{"compound": "Al1 Bi1 Cs1 H1", "space_group": "P3m1", "method": "HSE06", "computed direct band gap [eV]": 1.151}
{"compound": "Ge1 Li2 Si1 Sr2", "space_group": "P4mm", "method": "WC", "volume [Å³/atom]": 24}
{"compound": "HfW2TiO8", "space_group": "Cmmm", "system": "on the lattice of HfZr2TiO8", "method": "r2SCAN", "computed E_gap [eV]": 0.0}
{"compound": "Mg4 N6 Nb1 Ta1", "space_group": "C2", "method": "r2SCAN", "remark": "without LO-TO splitting", "maximum zone-center phonon frequency (no LO-TO splitting) [1/cm]": 724}
{"compound": "BN", "space_group": "Fmm2", "system": "-1% biaxial strain in the (010) plane", "method": "rev-vdW-DF2", "remark": "without LO-TO splitting", "maximum zone-center phonon frequency (no LO-TO splitting) [1/cm]": 1398, "experiment": "unstrained BN (hexagonal, AA' stacking, P63/mmc): highest zone-centre phonon = 1367 cm⁻¹ (infrared spectroscopy)"}
{"compound": "C1 Nb2 Si1", "space_group": "Pmn2_1", "method": "HSE06", "remark": "doubtful: it includes the strain energy of another functional's geometry", "formation energy per atom [eV atom⁻¹]": -0.5}
{"compound": "N8 Si3 Zr3", "space_group": "R-3m", "method": "HSE06", "lowest zone-center optical phonon frequency (negative if imaginary) [1/cm]": 141.6}
{"compound": "Co5 Ge1", "space_group": "P2/m", "method": "PBEsol+DMFT", "max. long-lived d moment (PM state) [μ_B]": 0.680, "largest instantaneous d-shell moment m_inst [μ_B]": 1.573, "QP mass enhancement": 2.146}
{"compound": "Sc2HfCu", "space_group": "P4/mmm", "system": "-0.5% uniaxial strain along [001]", "method": "HSE12s+SOC", "computed E_gap [eV]": 0.0}
{"compound": "Ba2MnTeO6", "space_group": "Fm-3m", "system": "+0.75% biaxial strain in the (001) plane", "method": "PBEsol", "remark": "not the ground state", "volume [Å³/atom]": 14, "experiment": "unstrained Ba2MnTeO6 (Fm-3m): volume = 13.91 Å³/atom (diffraction)"}
{"compound": "Rb2PdF3Br", "space_group": "Amm2", "method": "PBEsol", "remark": "without LO-TO splitting", "maximum zone-center phonon frequency (no LO-TO splitting) [1/cm]": 509}
{"compound": "Mg1 O5 Ti1 Zr1", "space_group": "Cmc2_1", "method": "HSE06", "formation energy per atom [eV atom⁻¹]": -3.2}